DFT results

1. Ni$_{3}$AuSn$_{6}$ (space group No. 12): r2SCAN volume per atom 19.8 Å3/atom
2. Sr$_{3}$BiS$_{4}$ (space group No. 139): PBEsol volume per atom 26.4 Å3/atom
3. M-fergusonite SmNbO$_{4}$: PBEsol volume per atom 12.6 Å3/atom
4. rock-salt LaS (space group Fm-3m): PBEsol volume per atom 24.5 Å3/atom; vs lab value: volume = 25.08 Å³/atom (diffraction)
5. Mn$_{4}$CuAl$_{5}$ (space group No. 123): PBEsol volume per atom 12.7 Å3/atom
6. Al2B2PAs3 (space group P1): PET-MAD-S 1.6 (machine-learned potential) volume per atom 17.6 Å3/atom
7. SiN (space group Pnnm): HSE06 volume per atom 12.4 Å3/atom
8. TaRu3Si2 (space group P4/mmm): r2SCAN volume per atom 13.4 Å3/atom
9. YbOBr (space group No. 129): r2SCAN+D3(BJ) volume per atom 19.5 Å3/atom; vs lab value: volume = 19.84 Å³/atom (diffraction)
10. Si5CGe4 (space group Cm): PET-MAD-S 1.6 (machine-learned potential) volume per atom 18.8 Å3/atom
11. K$_{2}$AuBr$_{5}$ (space group No. 12): HSE06 volume per atom 36.2 Å3/atom
12. LaIrGa$_{3}$ (space group No. 42): PBEsol volume per atom 19.4 Å3/atom